* CsLaTe2 (R3m): r²SCAN (remark: without LO-TO splitting) highest optical phonon frequency at Γ 141 cm^-1
* cubic Cs₂NaScH₆ (Fm3̄m, #225): r²SCAN+D3(BJ) (remark: without LO-TO splitting) highest optical phonon frequency at Γ 1340 cm^-1
* β-Si3N4 (P63/m), +1.12% shear strain between [0001] and [1-100]: r²SCAN (remark: without LO-TO splitting) highest optical phonon frequency at Γ 1069 cm^-1; vs observed: unstrained Si3N4 (beta, P63/m): highest zone-centre phonon 1045 cm⁻¹ (ceramic, 300 K, micro-Raman)
* Sb2SSeTe (P21/m): r²SCAN+D3(BJ) (remark: without LO-TO splitting) highest optical phonon frequency at Γ 266 cm^-1
* Ga2SbBi (I-42d): r²SCAN (remark: without LO-TO splitting) highest optical phonon frequency at Γ 213 cm^-1
* CuPS3 (P42/mnm), at 2 GPa: GGA-PBEsol (remark: without LO-TO splitting) highest optical phonon frequency at Γ 570 cm^-1
* tetragonal Ag₂ZnGeTe₄ (I4̄2m, #121): PET-MAD-S 1.6 (machine-learned potential) (remark: without LO-TO splitting) highest optical phonon frequency at Γ 218 cm^-1
* tetragonal PtCd₃ (P4/mmm, #123): r²SCAN (remark: without LO-TO splitting) highest optical phonon frequency at Γ 148 cm^-1
* NaGeSb (P3m1): r²SCAN (remark: without LO-TO splitting) highest optical phonon frequency at Γ 227 cm^-1
* monoclinic ordered Cu₂HgSi₀.₅Ge₀.₅S₄ (Pm, #6): CHGNet 0.3.0 (machine-learned potential) (remark: without LO-TO splitting) highest optical phonon frequency at Γ 355 cm^-1
* orthorhombic Ra₂SrS₃ (Immm, #71): PET-MAD-S 1.6 (machine-learned potential) (remark: without LO-TO splitting) highest optical phonon frequency at Γ 221 cm^-1
* tetragonal tantalum monophosphide (I4₁md, #109), uniaxially strained by -1.2% along [001]: vdW-DF2 (remark: without LO-TO splitting) highest optical phonon frequency at Γ 385 cm^-1; vs observed: unstrained TaP (non-centrosymmetric body-centred tetragonal (NbAs type), I41md): highest zone-centre phonon 410.9 cm⁻¹ (single crystal, 300 K, polarized micro-Raman)
* orthorhombic HfMg₅ (Cmmm, #65): HSE (remark: without LO-TO splitting) highest optical phonon frequency at Γ 261 cm^-1
* monoclinic ZnSiPSb (Cc, #9), +0.75% isotropic strain within the (001) plane: GGA-PBEsol (remark: without LO-TO splitting) highest optical phonon frequency at Γ 454 cm^-1
* hexagonal V₄InGeN₂ (P6̄m2, #187): GGA-PBEsol (remark: without LO-TO splitting) highest optical phonon frequency at Γ 624 cm^-1
* trigonal ZrSnS₂Te₂ (P3m1, #156): r²SCAN+D3(BJ) (remark: without LO-TO splitting) highest optical phonon frequency at Γ 303 cm^-1
* orthorhombic ordered K₂Si₀.₅Ge₀.₅P₂ (I222, #23), uniaxially strained by -2% along [001]: GGA-PBEsol (remark: without LO-TO splitting) highest optical phonon frequency at Γ 447 cm^-1
* monoclinic ordered Sc₀.₄In₀.₂Al₀.₄N (C2/m, #12): PET-OMAD-S (machine-learned potential) (remark: without LO-TO splitting) highest optical phonon frequency at Γ 696 cm^-1
* monoclinic AgMgInS₃ (Cm, #8): GGA-PBEsol (remark: without LO-TO splitting) highest optical phonon frequency at Γ 361 cm^-1
* FrScO2 (P63/mmc): PET-MAD-S 1.6 (machine-learned potential) (remark: without LO-TO splitting) highest optical phonon frequency at Γ 511 cm^-1
* Mg3Zn2STe4 (Cm): r²SCAN (remark: without LO-TO splitting) highest optical phonon frequency at Γ 323 cm^-1
* tetragonal Cu₂GaBTe₄ (I4̄, #82), +1% uniaxial deformation along [100], cell otherwise fixed: GGA-PBEsol (remark: without LO-TO splitting) highest optical phonon frequency at Γ 486 cm^-1
* trigonal TlGeSbCl₆ (P312, #149): r²SCAN (remark: without LO-TO splitting) highest optical phonon frequency at Γ 244 cm^-1
* In3AlP2As2 (P3m1), -4.5% uniaxial strain along [1-100], other dimensions held: CHGNet 0.3.0 (machine-learned potential) (remark: without LO-TO splitting) highest optical phonon frequency at Γ 274 cm^-1
* tetragonal Hf₄ZnGa (I422, #97): PET-MAD-S 1.6 (machine-learned potential) (remark: without LO-TO splitting) highest optical phonon frequency at Γ 235 cm^-1
* orthorhombic PbZnSnTe₃ (Imm2, #44), lattice parameters set to PbCdSnTe₃ values: r²SCAN (remark: without LO-TO splitting) highest optical phonon frequency at Γ 140 cm^-1
* cubic HfTi₃CN₃ (Pm3̄m, #221): r²SCAN (remark: without LO-TO splitting) highest optical phonon frequency at Γ 601 cm^-1
* PbLa2TiO6 (R-3): GGA-PBEsol (remark: without LO-TO splitting) highest optical phonon frequency at Γ 642 cm^-1
* AuBiOTe (Cmme), at 1.5 GPa: r²SCAN (remark: without LO-TO splitting) highest optical phonon frequency at Γ 375 cm^-1
* tetragonal CuFeSb (P4/nmm, #129): GGA-PBEsol (remark: without LO-TO splitting) highest optical phonon frequency at Γ 253 cm^-1
* trigonal Mo₂ZrS₃Te₃ (P3m1, #156), lattice parameters set to Hf₂ZrS₃Te₃ values: rVV10 (remark: without LO-TO splitting) highest optical phonon frequency at Γ 290 cm^-1
* cubic Cs₂RbRhCl₆ (Fm3̄m, #225), applied [110]–[001] shear of +1.5%: r²SCAN (remark: without LO-TO splitting) highest optical phonon frequency at Γ 323 cm^-1